Formula & Space group & Case & Method & Result & experiment \\
\hline
In2Ga3BP6 & Pmm2 & - & GFN1-xTB (tight binding) & volume 22 Å³ per atom & - \\
CrSi2 & Fddd & (001) biaxial strain, ε = +2% & GAM & volume 11 Å³ per atom & unstrained CrSi2 (P6422): volume = 12.02 Å³/atom (diffraction) \\
YCu3B2 & P6/mmm & - & PET-OMat-S (machine-learned potential) & bulk modulus 143 GPa & - \\
GeSi3 & R3m & (0001) biaxial strain, ε = +1.6% & PET-OMAD-S (machine-learned potential) & volume 21 Å³ per atom & - \\